Simulation summary

## V2IrC (R3m), +1% uniaxial strain along [11-20]
PET-OMat-S (machine-learned potential) results
total energy per atom referenced to zero strain: 1.413 meV atom⁻¹
uniaxial stress σ (positive in tension): 3.790 GPa

## Ti6ZnTe2 (P-62m)
DFT (PBEsol) results
remark: doubtful
resistivity ρ at 300 K: 150 μΩ·cm

## Mg5Se2STe2 (Cm)
DFT (PBEsol) results
ΔHf: -1.1 eV per atom

## molybdenum hemicarbide (P-31m)
DFT (PBEsol) results
remark: without LO-TO splitting
highest optical phonon frequency at Γ: 694 cm⁻¹

## Sr2RhGa (R3m)
vdW-DF-cx results
N(E) within ~0.2 eV of EF: 0.679 states/eV per atom

## Ga2AlP3 (Cmc21)
r2SCAN+D3(BJ) results
average electronic part of the relative permittivity: 8.579
mean long-wavelength refractive index: 2.929

## HfVGe4 (C2/m)
r2SCAN+SOC results
N(E) within ~0.2 eV of EF: 0.464 states/eV per atom

## In2GaP3 (R3)
DFT (PBEsol) results
ΔHf: -0.3 eV per atom

## CdP2O6 (P-31m)
PET-MAD-S 1.6 (machine-learned potential) results
second-order elastic constant C44: 55.19 GPa
ν_VRH: 0.278
polycrystalline longitudinal elastic wave velocity vl: 7.768 km/s
isotropic aggregate VS: 4.308 km/s
Debye temperature from elastic constants: 669.5 K

## ZrSi5N8 (F-43m)
HSE06 hybrid DFT results
calculated density: 4.482 g/cm³
average nearest-neighbor distance: 1.851 Å
length of lattice vector a: 7.986 Å
mean Si–neighbor distance (4 nearest neighbors): 1.867 Å
mean Zr–neighbor distance (4 nearest neighbors): 1.970 Å

## AsSBr (P21/m)
rVV10 results
bulk modulus: 24 GPa

## KMgBi (P4/nmm)
HSE06 hybrid DFT results
calculated lowest direct bandgap: 0.965 eV
experiment: band gap 0.02 eV (single crystal, 5.2 K, scanning tunnelling spectroscopy)